- orthorhombic Al₂TaNbO₈ (Immm): SevenNet-0 (machine-learned potential) E_f -2.81 eV atom⁻¹
- trigonal In₂GaN₃ (P3m1): GGA-PBE (remark: doubtful: it includes the strain energy of another functional's geometry) E_f 0.01 eV atom⁻¹
- NaBi (P4/mmm): r²SCAN+D4 (remark: doubtful: it includes the strain energy of another functional's geometry) E_f -0.37 eV atom⁻¹; vs measured: formation enthalpy -63.5 kJ/mol (powder)
- tetragonal Sn₂CdZnO₄ (P4/mmm): GGA-PBEsol E_f -0.91 eV atom⁻¹
- W3Mo2Ge4Si6 (I4mm): GGA-PBE E_f -0.22 eV atom⁻¹
- D022 TaPd₃: PET-MAD-S 1.6 (machine-learned potential) E_f -0.47 eV atom⁻¹; vs measured: formation enthalpy -144.4 kJ/mol (direct synthesis calorimetry at 1473 K)
- tetragonal iron selenide (FeSe) (P4/nmm), free-standing 2D crystal, 1L nanosheet: LDA (remark: doubtful: it includes the strain energy of another functional's geometry) E_f -0.31 eV atom⁻¹
- monoclinic Ta₈NbWC₁₀ (P2/m): PET-OMat-S (machine-learned potential) E_f -0.54 eV atom⁻¹
- CaF2-type nickel disilicide: GGA-PBE (remark: doubtful: it includes the strain energy of another functional's geometry) E_f -0.31 eV atom⁻¹; vs measured: formation enthalpy -94.2 kJ/mol (298 K)
- orthorhombic Si₃Ge₂C₃ (Fmm2): GGA-PBE (remark: doubtful: it includes the strain energy of another functional's geometry) E_f 0.31 eV atom⁻¹
- monoclinic V₂Mo₈Ge₃Si₃ (C2): PET-OMat-S (machine-learned potential) E_f -0.32 eV atom⁻¹
- monoclinic Cd₂HgCl₆ (C2/m), free-standing 2D crystal, 1L nanosheet: PBEsol+D3(BJ) (remark: doubtful: it includes the strain energy of another functional's geometry) E_f -0.96 eV atom⁻¹
- Bi3Sb3Se8S, sheet: SevenNet-0 (machine-learned potential) E_f -0.34 eV atom⁻¹
- monoclinic Mg₆S₂Se₃Te (Pm): LAK (remark: doubtful: it includes the strain energy of another functional's geometry) E_f -1.41 eV atom⁻¹
- monoclinic Al₅InP₂As₃Sb (Cm): GGA-PBEsol E_f -0.35 eV atom⁻¹
- triclinic TaNbBr₅Cl₃ (P1): r²SCAN+SOC (remark: doubtful: it includes the strain energy of another functional's geometry) E_f -1.32 eV atom⁻¹